First-principles data

compound & symmetry & system & functional & remark & result & experiment \\
\hline
Ba2TiVS6 & P-3m1 & -0.75% uniaxial strain along [11-20] & PBEsol & - & unit-cell edge length a 6.663 angstrom; cell parameter along the c axis 5.579 angstrom; density 4.403 g/cm^3; mean nearest-neighbour distance 2.556 angstrom; d_min(Ba–first shell) 3.306 angstrom; distance from Ba to its farthest first-shell neighbor 3.432 angstrom & - \\
NiAs-type SnCu & P63/mmc & -0.5% uniaxial strain along [0001] & PBEsol & without LO-TO splitting & top zone-centre optical mode 244 cm-1 & - \\
ZrSi4C3Ge2 & R3m & - & r2SCAN+rVV10 & - & V/N 14.1 A^3/atom & - \\
scandium orthoaluminate & R32, rhombohedral & +2% uniaxial strain along [0001], other dimensions held & vdW-DF & doubtful & harmonic average of the effective mass of holes over crystal directions 1.797 m_0 & - \\
BMnN2 & P-6m2, hexagonal & - & LDA & - & formation energy per atom -0.24 eV per atom & - \\
SSeSn & C2/m, monoclinic & -1% uniaxial strain along [010] & PBE+D3(BJ) & - & unit-cell edge length a 13.52 angstrom; b-axis lattice constant 3.720 angstrom; cell parameter along the c axis 6.504 angstrom; density 5.273 g/cm^3; mean nearest-neighbour distance 2.634 angstrom; d_min(S–first shell) 2.601 angstrom & - \\
C11b niobium disilicide & - & - & PBE & - & mean density of states in a window of roughly ±0.2 eV centred on E_F 0.325 states/eV per atom; mean carrier speed at the Fermi energy 6.582 10⁵ m/s & - \\
ordered Zr0.5Ti0.5C & P4/mmm, tetragonal & - & PET-OMAD-S (machine-learned potential) & - & formation energy per atom -0.83 eV per atom & - \\
CoGeNiSi & Pm, monoclinic & -1% uniaxial strain along [001] & PBEsol & doubtful & unit-cell edge length a 5.224 angstrom; b-axis lattice constant 3.246 angstrom & - \\
magnesium cadmium zinc oxide MgCd3Zn4O8 & P3m1, trigonal & +2% biaxial strain in the (0001) plane & PBEsol & - & calculated minimum vertical band gap 0.355 eV & - \\
strontium gallium nitride Sr6GaN5 & P6_3/mcm, hexagonal & - & PBE & - & unit-cell edge length a 6.710 angstrom; cell parameter along the c axis 13.07 angstrom; density 4.337 g/cm^3; mean nearest-neighbour distance 2.370 angstrom & a = 6.667, c = 13 Å (173 K, diffraction) \\
Hf2Se3Te3V & P3m1, trigonal & - & PBE+D3(BJ) & - & mean density of states in a window of roughly ±0.2 eV centred on E_F 0.434 states/eV per atom; spin polarization around the Fermi energy 48.26 %; largest on-site spin moment 1.295 Bohr magnetons & - \\